Q: What does HSE give for PbTi(BO₃)₂ (space group R3̄)?
A: The calculated smallest direct band-gap energy E_g,dir is 4.02 eV.

Q: What does HSE give for Rb2CaHf11N16 (space group P2/m)?
A: The calculated smallest direct band-gap energy E_g,dir is 0.91 eV.

Task: estimate the r2SCAN+rVV10 result for Hg₂GeO₄ (space group I4₁/a).
Answer: calculated smallest direct band-gap energy E_g,dir 2.03 eV

Task: estimate the r²SCAN result for Ba(OH)Br·2H₂O (space group P4/nmm).
Answer: calculated smallest direct band-gap energy E_g,dir 5.49 eV

Q: What does HSE give for RbBa3(N3)Te3 (space group P2/m)?
A: The calculated smallest direct band-gap energy E_g,dir is 2.49 eV.

Task: estimate the HSE result for rhombohedral BaTiO₃.
Answer: calculated smallest direct band-gap energy E_g,dir 4.35 eV
As measured, BaTiO3 (tetragonal, P4mm) has a smallest direct gap of 3.05 eV (single crystal, 298 K, from k^2 extrapolation, optical absorption edge).

Task: estimate the HSE result for SrHgP₂S₆ (space group P312).
Answer: calculated smallest direct band-gap energy E_g,dir 2.65 eV

Q: What does HSE give for CdRh₂S₄ (cadmium rhodium sulfide) (space group Fd3̄m)?
A: The calculated smallest direct band-gap energy E_g,dir is 2.12 eV.

Q: What does PBE0 give for Li2WO4 (space group I-42d)?
A: The calculated smallest direct band-gap energy E_g,dir is 7.41 eV and the crystallographic density D_x is 4.89 g cm⁻³.

Task: estimate the r²SCAN result for BaZnOSe (space group P6₃mc).
Answer: calculated smallest direct band-gap energy E_g,dir 2.52 eV

Q: What does HSE give for Ba₂AlSbO₆ (space group R3̄m)?
A: The calculated smallest direct band-gap energy E_g,dir is 4.39 eV.

Task: estimate the HSE result for Nd₃BiO₄Cl₄ (space group Pmm2) (remark: 4f levels left out).
Answer: calculated smallest direct band-gap energy E_g,dir 5.03 eV

Task: estimate the LDA result for NaCl-type SrO.
Answer: calculated smallest direct band-gap energy E_g,dir 3.16 eV
In experiments on it, the smallest direct gap is 5.79 eV (NaCl structure, 2 K, at X).

Q: What does HSE give for CdGaAlTe₄ (cadmium gallium aluminum telluride) (space group I4̄)?
A: The calculated smallest direct band-gap energy E_g,dir is 1.62 eV.

Q: What does r2SCAN+U give for LiCrGeO4 (space group Pmc21)?
A: The calculated smallest direct band-gap energy E_g,dir is 3.56 eV.

Task: estimate the HSE result for Ag2Re3Se6 (space group C2/c).
Answer: calculated smallest direct band-gap energy E_g,dir 1.79 eV

Task: estimate the HSE result for Cu₂Al₂SeS₃ (space group C2).
Answer: calculated smallest direct band-gap energy E_g,dir 2.88 eV

Task: estimate the HSE result for NaLaSiSe₄ (space group P2₁2₁2₁).
Answer: calculated smallest direct band-gap energy E_g,dir 3.18 eV

Q: What does HSE give for La₃AsS₃ (space group R3c)?
A: The calculated smallest direct band-gap energy E_g,dir is 1.45 eV.

Q: What does r2SCAN+rVV10 give for Na₂B₃N₃Se (space group P321)?
A: The calculated smallest direct band-gap energy E_g,dir is 2.05 eV.

Task: estimate the HSE result for zircon-type LuVO₄.
Answer: calculated smallest direct band-gap energy E_g,dir 4.48 eV
In experiments on LuVO4 (I41/amd), the optical gap is 3.76 eV (at an unstated temperature, by optical absorption, on a single crystal).

Q: What does HSE give for Th2N2S (space group P-3m1)?
A: The calculated smallest direct band-gap energy E_g,dir is 2.59 eV, the crystallographic density D_x is 9.07 g cm⁻³ and the energy relative to competing phases is -295 meV atom⁻¹.
When Th2N2S (P-3m1) is measured, the density is 9.04 g/cm³ (Ce2O2S type, X-ray density, X-ray diffraction).

Q: What does HSE06+D3 give for TaOF2 (space group C2/m)?
A: The calculated smallest direct band-gap energy E_g,dir is 1.42 eV, the crystallographic density D_x is 7.52 g cm⁻³ and the energy relative to competing phases is 241 meV atom⁻¹.

Q: What does HSE give for Zr₂N₂Se (space group P6₃/mmc)?
A: The calculated smallest direct band-gap energy E_g,dir is 2.51 eV.

Task: estimate the HSE result for cubic BaZrO₃ (space group Pm3̄m).
Answer: calculated smallest direct band-gap energy E_g,dir 4.97 eV
As measured, it has a smallest direct gap of 4.89 eV (cubic perovskite, UV-visible transmittance).

Q: What does HSE give for MgSnO₃ (magnesium tin oxide) (space group Pnma)?
A: The calculated smallest direct band-gap energy E_g,dir is 4.01 eV.

Q: What does HSE give for BaMgH4 (space group Cmcm)?
A: The calculated smallest direct band-gap energy E_g,dir is 3.60 eV.

Task: estimate the r²SCAN result for LaBO₃ (space group Pnma).
Answer: calculated smallest direct band-gap energy E_g,dir 5.28 eV

Q: What does HSE give for Ba₆Nb₂O₁₁ (barium niobium oxide) (space group Cm)?
A: The calculated smallest direct band-gap energy E_g,dir is 4.61 eV.

Task: estimate the HSE result for GeNCl (space group P4/nmm).
Answer: calculated smallest direct band-gap energy E_g,dir 1.97 eV

Q: What does HSE give for LiBaAs (lithium barium arsenide) (space group P6̄m2)?
A: The calculated smallest direct band-gap energy E_g,dir is 1.22 eV.

Task: estimate the r²SCAN result for AcGaO3 (space group R-3c) (no spin).
Answer: calculated smallest direct band-gap energy E_g,dir 3.97 eV